## Ga2AlPAs2 (Cm), (010) surface, 4.0 Å film
HSE06@PBE results
computed smallest direct gap: 2.754 eV

## perovskite MgGeO3 (Pnma), (100) surface, 10.3 Å film
DFT-PBEsol results
computed smallest direct gap: 2.161 eV
lab value: bulk MgGeO3 (Pbca): optical gap 5.68 eV (polycrystal, 295 K, diffuse reflectance)

## potassium bismuth sulfide (R3̄m)
DFT-PBEsol results
computed smallest direct gap: 1.666 eV
lab value: KBiS2 (alloy, Fm-3m): band gap 1.23 eV (diffuse reflectance)

## zincblende SiGe (110) surface, 3.9 Å thick hydrogen-passivated film
WC results
computed smallest direct gap: 2.208 eV

## tin dioxide (P6₃mc), freestanding sheet, thickness 1 layer
rev-vdW-DF2 results
computed smallest direct gap: 3.154 eV
lab value: bulk SnO2 (rutile, P42/mnm): band gap 3.8 eV (powder, UV-vis-NIR diffuse reflectance)

## GeSiO4 (C2221), (110) surface, 5.0 Å film
PBE0@PBE results
computed smallest direct gap: 7.121 eV

## Pb3 S2 Se1 (110) surface (I4/mmm), 6.0 Å thick
DFT (LDA) results
computed smallest direct gap: 1.280 eV

## 3R-gallium selenide
DFT (LDA) results
computed smallest direct gap: 0.527 eV
lab value: band gap 2.1 eV (Photoluminescence)

## Ge1 Si2 (C2/m)
DFT-PBE results
computed smallest direct gap: 0.382 eV

## Br1 Cs4 P1 (112̄0) surface (R3̄m), 9.4 Å thick
DFT-PBE results
remark: doubtful: the gap is so narrow that the bands may be crossed or inverted
computed smallest direct gap: 0.164 eV

## monoclinic germanium phosphide (C2/m), freestanding sheet, 2-layer
rev-vdW-DF2 results
computed smallest direct gap: 1.054 eV
lab value: bulk GeP (C2/m): band gap 0.9 eV

## wurtzite zinc selenide (101̄0) surface (P6₃mc), 13.8 Å thick
HSE06@PBE results
computed smallest direct gap: 2.658 eV
lab value: bulk ZnSe (hexagonal, P63mc): band gap 2.79 eV

## S1 Se1 Sn2 (112̄0) surface (R3̄m), 4.2 Å thick
DFT (r2SCAN) results
computed smallest direct gap: 1.667 eV

## beta-gallium oxide
PW91 results
computed smallest direct gap: 2.335 eV
lab value: smallest direct gap 4.76 eV (β, monoclinic)

## lithium hexafluorohafnate (P3̄1m)
DFT (r2SCAN) results
computed smallest direct gap: 8.252 eV

## CoP2 (P21/c)
DFT (r2SCAN) results
computed smallest direct gap: 0.576 eV
lab value: band gap 0.34 eV (powder, temperature dependence of resistivity)

## Ga2 In1 N3 (P3̄m1)
revPBE results
computed smallest direct gap: 1.435 eV

## Mg2SnSiN4 (I-4)
SCAN results
computed smallest direct gap: 2.735 eV

## wurtzite gallium arsenide (P6₃mc)
PBE0@PBE results
computed smallest direct gap: 1.870 eV
lab value: GaAs (sphalerite, F-43m): band gap 1.43 eV (at Γ)

## bismuth telluride (R3̄m), freestanding sheet, 2-layer
hybrid DFT (HSE06) results
computed smallest direct gap: 0.900 eV
lab value: bulk Bi2Te3 (R-3m): smallest direct gap 0.18 eV

## bismuth phosphide (112̄0) surface (R3m), 12.2 Å thick
PBE+D3(BJ) results
remark: doubtful
computed smallest direct gap: 0.706 eV

## calcium nitride fluoride (112̄0) surface (R3̄m), 7.1 Å thick
DFT-PBE results
computed smallest direct gap: 0.961 eV

## In2 S1 Se1 (P3̄m1), freestanding sheet, thickness 1 layer
DFT (r2SCAN) results
computed smallest direct gap: 2.236 eV

## Bi2 Ge1 Te4 (R3̄m), freestanding sheet, thickness 1 layer
PW91 results
computed smallest direct gap: 1.086 eV
lab value: bulk Bi2 Ge1 Te4 (R-3m): band gap 0.2 eV